CaMg2S3 in Immm by DFT (PBEsol) -> mean electronic relative permittivity 5.499, long-wavelength refractive index (mean over directions) 2.345
AlB2PAs2 in Imm2 by AK13 -> mean electronic relative permittivity 9.005, long-wavelength refractive index (mean over directions) 3.001
CsI2 in C2/m by r²SCAN+D3(BJ) -> mean electronic relative permittivity 4.060, long-wavelength refractive index (mean over directions) 2.015
ZnTe in F-43m, +3% shear strain between [001] and [110] by DFT (PBEsol) (remark: doubtful) -> mean electronic relative permittivity 9.134, long-wavelength refractive index (mean over directions) 3.022; vs lab value: unstrained ZnTe (F-43m): refractive index = 2.98 (at 632 nm); unstrained ZnTe (sphalerite, F-43m): electronic permittivity = 7.28
Rb2TeSOF4 in Cm by r²SCAN+D4 -> mean electronic relative permittivity 2.498, long-wavelength refractive index (mean over directions) 1.580
YCd2SbO6 in R3 by SG4 -> mean electronic relative permittivity 4.587, long-wavelength refractive index (mean over directions) 2.142, birefringence (extraordinary less ordinary index) -0.057
KBeSb in P63/mmc by EV93 -> mean electronic relative permittivity 7.536, long-wavelength refractive index (mean over directions) 2.745
K2TiCl2I4 in C2/m by DFT (PBEsol) (remark: doubtful) -> mean electronic relative permittivity 5.582, long-wavelength refractive index (mean over directions) 2.363
CaPbF6 in R-3 by r2SCAN meta-GGA -> mean electronic relative permittivity 2.728, long-wavelength refractive index (mean over directions) 1.652, birefringence (extraordinary less ordinary index) 0.093
lead hafnate (PbHfO3) in R3c by DFT (PBEsol) -> mean electronic relative permittivity 6.117, long-wavelength refractive index (mean over directions) 2.473, birefringence (extraordinary less ordinary index) -0.044
Na2Al2Po3Te in Fmm2 by DFT (PBEsol) (remark: doubtful) -> mean electronic relative permittivity 9.940, long-wavelength refractive index (mean over directions) 3.153
CuAlO2 in Pna21 by DFT (PBEsol) (remark: doubtful) -> mean electronic relative permittivity 4.829, long-wavelength refractive index (mean over directions) 2.197; vs lab value: CuAlO2 (R-3m): electronic permittivity = 5.1 (single crystal, in the basal plane, fit to refractive-index dispersion from interference fringes)
TlInSe2O6F2 in Pm by DFT (PBEsol) -> mean electronic relative permittivity 3.816, long-wavelength refractive index (mean over directions) 1.953
GaAl2P2Sb in I-4m2 by DFT (PBEsol) (remark: doubtful) -> mean electronic relative permittivity 10.87, mean lattice thermal conductivity at 300 K 22.86 W/(m K), lattice thermal conductivity across the c axis at 300 K 26.55 W/(m K), mean lattice thermal conductivity at 300 K with a single isotope of each element 23.41 W/(m K), long-wavelength refractive index (mean over directions) 3.297
Mg2GaAsN4 in Pmn21 by DFT (PBEsol) -> mean electronic relative permittivity 5.117, long-wavelength refractive index (mean over directions) 2.262
InGaS2Te in Cc by r2SCAN meta-GGA -> mean electronic relative permittivity 6.160, long-wavelength refractive index (mean over directions) 2.482
ordered AgBSe0.5Te1.5 in C2, -1.5% biaxial strain in the (001) plane by r2SCAN meta-GGA (remark: doubtful) -> mean electronic relative permittivity 9.906, long-wavelength refractive index (mean over directions) 3.147
NaSrAlH6 in F-43m by DFT-LDA -> mean electronic relative permittivity 4.135, long-wavelength refractive index (mean over directions) 2.033, birefringence (extraordinary less ordinary index) 0.000
CaGeF6 in R-3m by DFT-LDA -> mean electronic relative permittivity 2.377, long-wavelength refractive index (mean over directions) 1.542, birefringence (extraordinary less ordinary index) 0.035
ordered Cs0.5Rb0.5I0.75Br0.25 in Cm by DFT (PBEsol) -> mean electronic relative permittivity 2.842, long-wavelength refractive index (mean over directions) 1.686
Ba2CaZn3O3S3 in R3 by r²SCAN+D3(BJ)-ATM -> mean electronic relative permittivity 4.633, long-wavelength refractive index (mean over directions) 2.152, birefringence (extraordinary less ordinary index) -0.210
ordered Cs0.5Na0.5MgAs0.5P0.5 in Imm2 by r2SCAN meta-GGA -> mean electronic relative permittivity 5.911, long-wavelength refractive index (mean over directions) 2.431
RbSr2O6I in R-3 by r²SCAN+D4 -> mean electronic relative permittivity 3.056, long-wavelength refractive index (mean over directions) 1.748, birefringence (extraordinary less ordinary index) 0.011
K2CN2 in C2/m by r2SCAN meta-GGA -> mean electronic relative permittivity 2.621, long-wavelength refractive index (mean over directions) 1.619